{"compound": "AuCsSb", "space_group": "Cmce, orthorhombic", "method": "r2SCAN", "mass density [g/cm3]": 6.36, "decomposition energy ΔE_d (compound minus competing phases) [meV atom⁻¹]": -37}
{"compound": "AlEuHO₂", "space_group": "P4/mmm, tetragonal", "method": "r2SCAN", "calculated band gap [eV]": 0.00}
{"compound": "TlF₃", "space_group": "P6₃/m, hexagonal", "method": "HSE06", "magnetic moment per atom [Bohr magnetons per atom]": 0.00}
{"compound": "Sc₄SiTe₂", "space_group": "I4/mcm, tetragonal", "method": "PBE", "mass density [g/cm3]": 4.77, "decomposition energy ΔE_d (compound minus competing phases) [meV atom⁻¹]": 83, "cohesive energy per atom [eV/atom]": 4.58, "density of states at the Fermi energy [per eV per atom]": 1.12}
{"compound": "In₃Pd₂", "space_group": "P3̄m1, trigonal", "experiment": "formation enthalpy -285 kJ/mol (300 K, high-temperature direct drop calorimetry)", "method": "r2SCAN", "formation energy from the elements [eV/atom]": -0.56}
{"compound": "RuKO₃", "space_group": "R3̄, rhombohedral", "method": "PBE", "mean atomic volume [Å^3/atom]": 15.1}
{"compound": "LuPbO₂Cl", "space_group": "P2₁/m, monoclinic", "method": "HSE06", "calculated smallest direct gap [eV]": 4.32, "calculated E_g^SOC [eV]": 4.11, "mass density [g/cm3]": 7.64, "decomposition energy ΔE_d (compound minus competing phases) [meV atom⁻¹]": 73}
{"compound": "AlNaTe₂", "space_group": "I4/mcm, tetragonal", "method": "r2SCAN+rVV10", "mass density [g/cm3]": 4.41, "decomposition energy ΔE_d (compound minus competing phases) [meV atom⁻¹]": -4, "cohesive energy per atom [eV/atom]": 3.27}
{"compound": "Ac2O2Se", "space_group": "P-3m1", "method": "r2SCAN", "mass density [g/cm3]": 8.10, "cohesive energy per atom [eV/atom]": 6.41}
{"compound": "BiNiO₄B", "space_group": "Pnma, orthorhombic", "method": "r2SCAN+U", "remark": "the magnetic order is undecided", "magnetic moment per atom [Bohr magnetons per atom]": 0.00}
{"compound": "CoHgGeS₄", "space_group": "I4̄2m, tetragonal", "method": "r2SCAN", "formation energy from the elements [eV/atom]": -0.35}
{"compound": "RhBr₂Cl", "space_group": "Fddd, orthorhombic", "method": "HSE06", "calculated smallest direct gap [eV]": 2.95}
{"compound": "CuCsCl₃", "space_group": "P3̄, trigonal", "experiment": "CuCsCl3 (perovskite): optical gap 2.2 eV (film, direct, UV-Vis Tauc plot)", "method": "r2SCAN+rVV10", "calculated band gap [eV]": 1.29}
{"compound": "Eu6PbSnO2", "space_group": "Fm-3m", "method": "r2SCAN", "mass density [g/cm3]": 8.34, "decomposition energy ΔE_d (compound minus competing phases) [meV atom⁻¹]": 0, "cohesive energy per atom [eV/atom]": 4.20, "density of states at the Fermi energy [per eV per atom]": 0.43}
{"compound": "NbUO₄Cl₂", "space_group": "P1̄, triclinic", "method": "r2SCAN+rVV10", "mass density [g/cm3]": 5.03, "decomposition energy ΔE_d (compound minus competing phases) [meV atom⁻¹]": 3, "cohesive energy per atom [eV/atom]": 6.17}
{"compound": "La₂C₃", "space_group": "I4̄3d, cubic", "experiment": "density 6.08 g/cm³", "method": "PBE", "mass density [g/cm3]": 6.07, "decomposition energy ΔE_d (compound minus competing phases) [meV atom⁻¹]": -1, "cohesive energy per atom [eV/atom]": 6.58, "density of states at the Fermi energy [per eV per atom]": 0.54}